DFT results

formula & space group & case & functional & remark & result & lab value \\
\hline
Hf$_{2}$Ti$_{5}$IrSi$_{8}$ & Pm & - & PBEsol & - & mean atomic volume 15 Å³/atom & - \\
Ge$_{2}$SSe & Pmn2$_{1}$ & - & LDA & - & mean atomic volume 21 Å³/atom & - \\
spinel LiV$_{2}$O$_{4}$ & - & -0.75% (001) biaxial strain & r²SCAN & - & mean atomic volume 10 Å³/atom & unstrained LiV2O4 (Fd-3m): volume 10.00 Å³/atom (295 K, diffraction) \\
AlIn$_{3}$ & Pm$\bar{3}$m & - & PBEsol & doubtful & density of states within about 0.2 eV of the Fermi energy 0.512 states/eV per atom; mean Fermi speed 11.76 10⁵ m/s & - \\
I-gold(I) bromide & I4$_{1}$/amd & -1.5% (001) biaxial strain & r2SCAN+D4 & - & calculated E$_{g}$ 2.1 eV & - \\
tricobalt tetrasulfide (Co$_{3}$S$_{4}$) & Fd$\bar{3}$m & -2% (001) biaxial strain & PBE & - & calculated density 5.167 g/cm3; avg. NN distance r$_{NN}$ 2.147 Å; minimum first-shell distance around S 2.112 Å; longest S–neighbour distance in the first coordination sphere 2.257 Å; strain perpendicular to the (001) plane 1.914 % & unstrained Co3S4 (linnaeite, Fd-3m): density 4.88 g/cm³ (calculated from X-ray cell) \\
hafnium ditelluride (HfTe$_{2}$) & P$\bar{3}$m1 & +1% (0001) biaxial strain & rev-vdW-DF2 & - & calculated E$_{g}$ 0.0 eV & - \\
rock-salt thallium bromide & - & - & PET-OMat-S (machine-learned potential) & - & Hill-averaged shear modulus G$_{H}$ 6.34 GPa; Young's modulus E in the Hill approximation 16.75 GPa; elastic stiffness c11 34.28 GPa; elastic stiffness c12 6.29 GPa; elastic stiffness c44 3.49 GPa; isotropic Poisson ratio (VRH) 0.321 & TlBr (CsCl type, Pm-3m): shear modulus 8.96 GPa (single crystal, 298 K, Hill average of single-crystal constants, ultrasonic pulse); TlBr (Pm-3m): Young's modulus 24 GPa, Poisson's ratio 0.33 \\
Co$_{3}$Pt$_{2}$Ni$_{3}$ & Pm & uniaxial strain ∥ [010]: +3% & PBEsol & - & density of states within about 0.2 eV of the Fermi energy 1.208 states/eV per atom; spin polarisation of the electronic states near the Fermi level -71.46 %; maximum atom-resolved spin moment 1.808 μ_B; energy difference ΔE with respect to the unstrained lattice 9.829 meV atom⁻¹; uniaxial normal stress (compression negative) 8.044 GPa & - \\
dicesium trisulfide (Cs$_{2}$S$_{3}$) & Cmc2$_{1}$ & - & MACE-MPA-0 (machine-learned potential) & - & B$_{0}$ 13 GPa & - \\
Hf$_{5}$P$_{5}$O$_{2}$ & C2/m & - & r²SCAN & doubtful: it includes the strain energy of another functional's geometry & ΔH$_{f}$ -1.7 eV/atom & - \\
Sc$_{5}$InN$_{6}$ & C2/m & +0.8% (001) biaxial strain & PBE & - & mean atomic volume 12 Å³/atom & - \\
LuAu2B2C & I4/mmm & - & PET-OMat-S (machine-learned potential) & without LO-TO splitting & highest optical phonon frequency at Γ 1460 cm⁻¹ & - \\
zinc-blende InAs & F-43m & -1% uniaxial strain along [111] & PBEsol & without LO-TO splitting & highest optical phonon frequency at Γ 212 cm⁻¹ & unstrained InAs (F-43m): highest zone-centre phonon 217 cm⁻¹ (at room temperature, by Raman scattering) \\
HfTi2TaSi8 & Pm & at 8 GPa & r²SCAN & - & cell parameter a 7.044 Å; b 3.552 Å; unit cell dimension c 6.991 Å; calculated density 6.668 g/cm3; avg. NN distance r$_{NN}$ 2.478 Å; minimum first-shell distance around Ta 2.586 Å & - \\
Y$_{3}$In$_{2}$N$_{5}$ & R$\bar{3}$m & - & PET-OMat-S (machine-learned potential) & - & elastic stiffness c44 86.12 GPa & - \\
WMoN$_{2}$ & Pmm2 & uniaxial strain ∥ [100]: +1.5% & PET-OMAD-S (machine-learned potential) & - & mean atomic volume 10 Å³/atom & - \\
Mg$_{3}$Zn$_{2}$O$_{5}$ & R$\bar{3}$m & - & HSE06 & - & calculated E$_{g}$ 4.0 eV & - \\
K₂Li₂AsBr & R3m & at 1 GPa & PBEsol & - & relative volume variation -6.153 % & - \\
Sc3InN4 & C2/m & C2/m order with 42% unlike pairs & r²SCAN & - & energy relative to the C2/m ordering with 46% unlike pairs -6.714 meV atom⁻¹ & - \\
ZnAl$_{2}$P$_{2}$I$_{2}$ & C2 & +2% biaxial (001) strain at constant perpendicular cell length & PBE & - & electron band mass 0.49 m₀ & - \\
Li2HSeCl & Imma & - & PBEsol & - & mean atomic volume 20 Å³/atom & - \\
Ga$_{2}$PAs & R3m & - & PBEsol & - & mean atomic volume 21 Å³/atom & - \\
CuZnO$_{2}$ & P3m1 & - & MACE-MPA-0 (machine-learned potential) & - & elastic stiffness c44 20.52 GPa; isotropic Poisson ratio (VRH) 0.413; v$_{L}$ (polycrystal) 5.326 km/s; transverse acoustic velocity v$_{T}$ in polycrystalline form 2.045 km/s; θ$_{D}$^el 301.0 K & - \\
CoNiAl$_{2}$ & P4/mmm & +3% (001) biaxial strain & PBEsol & - & mean atomic volume 12 Å³/atom & - \\
Mg$_{2}$Sn$_{3}$O$_{5}$ & R3m & lattice parameters set to Mg$_{2}$Zn$_{3}$O$_{5}$ values & PBE & - & density of states within about 0.2 eV of the Fermi energy 0.317 states/eV per atom & - \\
LiNbV2O8 & Pmmn & - & PBE+U & - & calculated E$_{g}$ sampled on the k-grid (possibly larger than the full-zone gap, set to 0 when less than 0.1 eV) 1.41 eV & - \\
FePtNi$_{2}$ & P$\bar{3}$m1 & - & PBE & - & density of states within about 0.2 eV of the Fermi energy 1.174 states/eV per atom; mean Fermi speed 2.873 10⁵ m/s; spin polarisation of the electronic states near the Fermi level -66.52 %; maximum atom-resolved spin moment 2.756 μ_B; orientationally averaged unscreened plasma frequency 6.046 eV; in-plane Drude plasma frequency 6.672 eV & - \\
KLiTa$_{2}$O$_{6}$ & Pmm2 & uniaxial strain ∥ [010]: -0.8% & PBE & doubtful & hole conductivity effective mass (directional harmonic mean) 1.775 m₀ & - \\
TiAu$_{2}$ & I4/mmm & +1.6% (001) biaxial strain & r²SCAN & - & calculated E$_{g}$ 0.0 eV & - \\
Bi$_{2}$RuFeO$_{6}$ & R3 & -3% biaxial (11$\bar{2}$0) strain at constant perpendicular cell length & PBE & - & total magnetic moment per atom 0.4 Bohr magnetons per atom & - \\
In2Mn2Ga2O9 & Pbam & - & PBE+U & - & ΔH$_{f}$ -1.9 eV/atom & - \\